Computed values

trinickel disulfide (#155) by RPBE => unit-cell parameter a 5.778 Å, unit-cell edge length c 7.216 Å [observed: a = 5.747, c = 7.135 Å (diffraction)]
PbB4O7 (Pmn21) by BEEF-vdW => unit-cell parameter a 10.962 Å, unit cell dimension b 4.508 Å, unit-cell edge length c 4.298 Å [observed: a = 10.86, b = 4.463, c = 4.251 Å (293 K, diffraction, on the paper's own axes)]
La3S4 (I-43d) by HSEsol => unit-cell parameter a 8.629 Å [observed: a = 8.72 Å]
rutile zinc difluoride by HSE06 => unit-cell parameter a 4.748 Å, unit-cell edge length c 3.144 Å [observed: a = 4.7, c = 3.13 Å (rutile)]
yellow-phase cesium tin triiodide (#62) by revPBE => unit-cell parameter a 11.584 Å, unit cell dimension b 4.914 Å, unit-cell edge length c 18.377 Å [observed: a = 10.35, b = 4.763, c = 17.684 Å (300 K, X-ray diffraction, on the paper's own axes)]
tantalum nickel sulfide (#63) by HSE06 => unit-cell parameter a 3.425 Å, unit cell dimension b 13.745 Å, unit-cell edge length c 15.118 Å [observed: a = 3.415, b = 12.146, c = 15.097 Å (orthorhombic, earlier experimental structure determination, on the paper's own axes)]
LaPt (#63) by LDA => unit-cell parameter a 3.914 Å, unit cell dimension b 10.896 Å, unit-cell edge length c 4.452 Å [observed: a = 3.974, b = 11.037, c = 4.558 Å (on the paper's own axes)]
Pt2Al3 (#164) by HSE06 => unit-cell parameter a 4.215 Å, unit-cell edge length c 5.175 Å [observed: a = 4.208, c = 5.172 Å (Ni2Al3 type)]